Calculated properties

With r2SCAN, we obtain for Li2O2 (Pbca) a ΔEf of -1.48 eV per atom. Experimentally, Li2O2 (P63/mmc) has a formation enthalpy of -1.645 eV/atom (298 K).
Calculations on orthorhombic CaLuHf2N4 (#74) with r2SCAN yield a lowest of the three principal plasma energies of 4.78 eV, a second-largest principal plasma energy ħω_p as a fraction of the largest of 0.99, a flat-surface solar absorptance of 48 %, a T_vis (daylight, 10 nm thick film) of 94 %, a −ε′/ε″ (633 nm) of 0.00 and an optical reflectance for 633 nm light of 3 %.
Calculations on monoclinic Na6Cu3MnTi2O12 (#12) with r2SCAN+U yield a maximum local moment m_max of 2.68 μ_B, a net magnetization of 0.00 T and an energy advantage of parallel spin alignment over the best alternative arrangement of -23.8 meV per magnetic atom.
Calculations on tetragonal Ba2Mg2TiP4 (#132) with r2SCAN+rVV10 yield a density ρ of 3.59 g/cm3, an energy relative to competing phases of 82 meV/atom and an E_coh per atom of 4.14 eV per atom.
With r2SCAN, we obtain for the (1 2 1) facet of tetragonal Ag2InAlTe4 (#82) a γ_surf of 0.39 J m⁻².
Calculations on rhombohedral Pr3HfAs2F7 (#160) with HSE06 (remark: 4f levels left out) yield a computed smallest valence-to-conduction band separation at the same k-point of 1.37 eV.
Calculations on Au4SiSe4 (I-42m) (temperature: 300) with derived from AMSET without the carriers' screening of phonons (r2SCAN's bands fitted to HSE06's, with spin-orbit coupling), and from the phonons' Boltzmann equation (r2SCAN+rVV10) yield a p-type zT_max at 900 K with κ_lat extrapolated from 300 K of 2.65.
Calculations on rhombohedral BiGaO2 (#166) with r2SCAN yield a ΔEf of -1.37 eV per atom.
With r2SCAN+rVV10, we obtain for rhombohedral SnSiF6 (#166) a cell volume per atom of 11.6 Å³/atom.
Calculations on the (1 0 7) facet of tetragonal Cs3CuZnTe2I2 (#119) with r2SCAN (remark: may be polar) yield a γ_surf of 0.25 J m⁻².
With r2SCAN, we obtain for the (30-31) facet of hexagonal LiScGe (#189) a γ_surf of 1.30 J m⁻².
Calculations on CaSnTe2 (P4/mmm) with r2SCAN+rVV10 yield a density ρ of 5.36 g/cm3, an energy relative to competing phases of 11 meV/atom and an E_coh per atom of 3.77 eV per atom.
Calculations on tetragonal Hf2TiGeO8 (#121) with r2SCAN yield a ΔEf of -3.10 eV per atom.
Calculations on the (0001) facet of trigonal HgIn2S2 (#164) with r2SCAN yield an ionization potential of 6.41 eV.
Calculations on rutile nickelous fluoride (#136) with r2SCAN+U yield a cell volume per atom of 11.1 Å³/atom. As measured, it has a volume of 11.11 Å³/atom (diffraction).
With DD-r2SCANH, we obtain for beta-divanadium pentoxide (#11) a difference between the lowest direct and fundamental band gaps (E_dir − Eg) in DD-r2SCANH of 0.32 eV.
Calculations on tetragonal AgCuBeSnTe4 (#82) with HSE06+D3 yield a cell volume per atom of 27.1 Å³/atom.
Calculations on tetragonal KMgBi (#129) with r2SCAN+rVV10 yield a density ρ of 4.57 g/cm3, an energy relative to competing phases of -153 meV/atom and an E_coh per atom of 2.38 eV per atom.
Calculations on defect stannite HgIn2Te4 with r2SCAN+rVV10 yield a cell volume per atom of 35.0 Å³/atom. When HgIn2Te4 (I-4) is measured, the volume is 33.81 Å³/atom (diffraction).
Calculations on the (0 1 0) facet of orthorhombic CsGe2Cl5 (#31) with r2SCAN+rVV10 yield a γ_surf of 0.15 J m⁻².
With r2SCAN+U, we obtain for post-perovskite Fe2O3 (Cmcm) a cell volume per atom of 9.6 Å³/atom. When Fe2O3 (R-3c) is measured, the volume is 10.04 Å³/atom (diffraction).
Calculations on orthorhombic LiAlW2Si3N8 (#51) with HSE06 yield a computed band gap of 2.63 eV.
Calculations on rhombohedral BiTiSe2 (#166) with r2SCAN+rVV10 yield a current spin polarization (I_maj − I_min)/(I_maj + I_min) of 0.00 %, a r.m.s. velocity on the Fermi surface of 5.76 10⁵ m/s, a minimum plasma energy ħω_p over all directions of 2.41 eV, a ρλ product of 17.5 10⁻¹⁶ Ω m², a product of bulk resistivity and mean free path along the most favourable axis of 13.7 10⁻¹⁶ Ω m² and a ρ × λ (worst-case axis) of 38.5 10⁻¹⁶ Ω m².
Calculations on monoclinic CaNb4O8 (#8) with r2SCAN yield a r.m.s. velocity on the Fermi surface of 2.38 10⁵ m/s, an a-axis plasma energy ħω_p of 1.84 eV, an intraband plasma frequency for b-axis polarisation of 1.13 eV and a plasma frequency for light polarized along c of 1.88 eV.
Calculations on orthorhombic Sr2AgHgCdV3O12 (#73) (temperature: 300) with r2SCAN yield a r2SCAN BTE lattice thermal conductivity along c at 300 K of 0.90 W m⁻¹ K⁻¹.
Calculations on LiMoN2 (R3m) with r2SCAN yield a cell volume per atom of 9.7 Å³/atom.
Calculations on orthorhombic HgIn2Te3Se (#19) with r2SCAN+rVV10 yield a ΔEf of -0.42 eV per atom.
Calculations on trigonal Li2MgHfNb2W3O18 (#143) with r2SCAN yield a shear modulus μ of 57 GPa and a modulus of elasticity of 145 GPa.
Calculations on beta-copper aluminum dioxide with r2SCAN+U yield a density ρ of 4.60 g/cm3 and an energy relative to competing phases of 151 meV/atom. In experiments on CuAlO2 (rhombohedral, R-3m), the density is 5.104 g/cm³ (X-ray).
Calculations on rock-salt lead monotelluride with HSE06 yield a HSE06 minimum direct VB1–VB2 splitting near the VBM of 0.84 eV.
Calculations on TiSn3O8 (Cmmm) (temperature: 300, mass of: Ti, mass: 118.7) with Boltzmann equation in r2SCAN, with Ti's mass set to 118.7 yield an average lattice thermal conductivity at 300 K (BTE, r2SCAN) with the atomic mass of one element changed of 22.62 W m⁻¹ K⁻¹, a lattice thermal conductivity along the most conductive direction at 300 K (BTE, r2SCAN, atomic mass of one element changed) of 27.30 W m⁻¹ K⁻¹, a smallest principal component of the lattice thermal conductivity tensor at 300 K from the Boltzmann transport equation with r²SCAN and a modified mass for one element of 20.13 W m⁻¹ K⁻¹, a ratio of maximum to minimum directional lattice thermal conductivity at 300 K from the Boltzmann transport equation with r2SCAN and an altered atomic mass for one element of 1.36, an isotopically pure average lattice thermal conductivity at 300 K (r2SCAN, BTE, one element's mass changed) of 23.28 W m⁻¹ K⁻¹ and a mean phonon Γ/ω at 300 K (r2SCAN BTE, atomic mass of one species altered) of 1.20 %.
Calculations on rhombohedral Sr2BeAl (#160) with LDA yield a shear modulus μ of 9 GPa and a modulus of elasticity of 25 GPa.